Ca3In2Si3O12 garnet: theory against experiment

Volume
- calculated, r2SCANh: 11.64 Å³/atom
- calculated, HSE06: 11.75 Å³/atom
- calculated, r2SCAN: 11.72 Å³/atom
- experiment: 11.74 Å³/atom (diffraction)